We ran HSE12 on orthorhombic CaZn2Al2 (space group Fmmm, #69) and found that its density of states within about 0.4 eV of the Fermi level is 0.292 states/eV per atom.
When SrPtAs2O8 (space group C2/m) is calculated with r2SCAN+D3(BJ)-ATM (remark: doubtful), the mean electron mass is 1.61 m_e.
We ran CHGNet 0.3.0 (machine-learned potential) on tetragonal BaO2 (space group I4/mmm) (+0.75% uniaxial strain along [110]) and found that its energy relative to the unstrained cell is 0.300 meV/atom and its uniaxial stress, positive in tension is 0.692 GPa.
When hexagonal VPtSi (space group P63/mmc, #194) is calculated with r²SCAN, the volume is 14.3 Å³/atom.
We ran r²SCAN on Cu4ZrS4 (space group I-42m) (+1.6% biaxial strain in the (110) plane) (remark: without LO-TO splitting) and found that its top optical phonon is 421 cm-1.
We ran r2SCAN+SOC on tetragonal Ba2N (space group P4/nmm, #129) and found that its volume is 45.3 Å³/atom. When Ba2N (R-3m) is measured, the volume is 35.03 Å³/atom (293 K, diffraction).
We ran r2SCAN+SOC on tetragonal Ta4Nb2Mo5W (space group I4/mmm, #139) (remark: doubtful: it includes the strain energy of another functional's geometry) and found that its energy of formation is -0.16 eV/atom.
When tetragonal YZrZnCd (space group I4/mmm, #139) is calculated with MS-PBEl, the volume is 22.2 Å³/atom.
We ran MS0 on trigonal KCu3SSe (space group P3m1, #156) and found that its hole mass (harmonic mean over directions) is 0.593 m_e.
When cubic RuRhCdSn (space group F-43m, #216) is calculated with PET-OMat-S (machine-learned potential), the energy of formation is -0.11 eV/atom.
When tetragonal HfTiCu (space group I4mm, #107) (uniaxially strained by +3% along [100]) is calculated with HSE, the volume is 17.3 Å³/atom.
We ran r²SCAN on cubic CdLa3O (space group Pm-3m, #221) (+2% strain along the [110] axis, no transverse cell relaxation) and found that its lowest optical phonon at the zone centre (negative if imaginary) is 63.13 cm⁻¹.
We ran PET-OMat-S (machine-learned potential) on Y2Se3 (space group C2/m) and found that its shear modulus (Hill average) is 26.45 GPa, its Young's modulus (Hill average) is 65.09 GPa, its Poisson's ratio (Hill average) is 0.231, its longitudinal speed of sound in a polycrystal is 3.997 km/s, its transverse speed of sound in a polycrystal is 2.365 km/s and its elastic Debye temperature is 253.5 K.
We ran r²SCAN on tetragonal BaPtSn3 (space group I4mm, #107) and found that its lowest optical phonon at the zone centre (negative if imaginary) is 63.79 cm⁻¹.
We ran rev-vdW-DF2 on HfNBr (space group Pmmn) and found that its volume is 21.3 Å³/atom. Experiment gives it a volume of 21.12 Å³/atom (diffraction).
We ran GGA-PBEsol on Li3SbS4 (space group I-42m) and found that its energy of formation is -0.85 eV/atom.
When HgMn4S2Te3 (space group R3m) is calculated with GGA-PBEsol (remark: not the ground state), the net moment is 1.92 μB/atom.
When rhombohedral NaScIn2Cl6 (space group R3, #146) is calculated with optB88-vdW (remark: doubtful), the energy of formation is -2.04 eV/atom.
When NbPd2Al (space group P4/mmm) is calculated with HISS, the elastic constant C13 is 170.1 GPa, the elastic constant C33 is 257.4 GPa, the elastic constant C44 is 115.5 GPa, the Poisson's ratio (Hill average) is 0.331, the longitudinal speed of sound in a polycrystal is 5.623 km/s and the transverse speed of sound in a polycrystal is 2.824 km/s.
When hexagonal RbGaPH (space group P63mc, #186) (at the lattice parameters of RbAlPH) is calculated with GGA-PBEsol, the lowest optical phonon at the zone centre (negative if imaginary) is 57.64 cm⁻¹, the mean electronic relative permittivity is 6.631, the long-wavelength refractive index (mean over directions) is 2.575 and the birefringence (extraordinary less ordinary index) is -0.546.
When tetragonal BeZn3Te4 (space group P-4m2, #115) (under biaxial strain of +2.4% in the (100) plane) is calculated with DFT-LDA, the volume is 26.5 Å³/atom.
When Sn3C (space group R-3m) is calculated with AM05 (remark: doubtful), the mean Fermi velocity is 9.813 10⁵ m/s.
When orthorhombic NaAlH4 (space group Cmcm, #63) is calculated with GGA-PBEsol (remark: without LO-TO splitting), the top optical phonon is 1804 cm-1. Experimentally, NaAlH4 (I41/a) has a highest zone-centre phonon of 1762 cm⁻¹ (Raman).
When tetragonal Si3C2Ge (space group I-4m2, #119) (under biaxial strain of -3% in the (100) plane) is calculated with HSE, the theoretical band gap is 0.00 eV.
When orthorhombic BiGaO3 (space group Pcca, #54) is calculated with GGA-PBEsol, the volume is 13.8 Å³/atom.
We ran DFT-LDA on cubic AuAgSn (space group F-43m, #216) and found that its volume is 21.1 Å³/atom.
We ran rVV10 on trigonal NbWSSe3 (space group P3m1, #156) (external pressure of 2 GPa) and found that its lowest optical phonon at the zone centre (negative if imaginary) is 25.44 cm⁻¹.
When Ba2ScHfO6 (space group Fm-3m) is calculated with GGA-PBEsol, the energy of formation is -3.17 eV/atom.
When cubic ZnTe (space group F-43m, #216) (uniaxially strained by +1.5% along [111]) is calculated with GGA-PBEsol, the lowest optical phonon at the zone centre (negative if imaginary) is 176.4 cm⁻¹, the mean lattice thermal conductivity at 300 K is 20.83 W/(m K), the lattice thermal conductivity across the c axis at 300 K is 20.84 W/(m K), the lattice thermal conductivity along the c axis at 300 K is 20.80 W/(m K) and the mean lattice thermal conductivity at 300 K with a single isotope of each element is 21.88 W/(m K). Experimentally, unstrained ZnTe (F-43m) has a thermal conductivity of 18 W/(m K) (300 K). Experimentally, unstrained ZnTe (cubic, F-43m) has a thermal conductivity of 0.18 W/(cm K) (300 K).
When orthorhombic VIr (-1.5% strain along the [100] axis, no transverse cell relaxation) is calculated with PBEsol+SOC (remark: doubtful: the average over energy may be far from the value at the Fermi level itself, and can even change the other way), the density of states within about 0.2 eV of the Fermi level is 0.660 states/eV per atom.
We ran r2SCAN+D4 on tetragonal SrCu2O2 (space group I41/amd, #141) (uniaxially strained by +1% along [001]) and found that its static permittivity is 12.9.
We ran GGA-PBEsol on tetragonal LaTa2Ge2 (space group I4/mmm, #139) and found that its energy of formation is -0.56 eV/atom.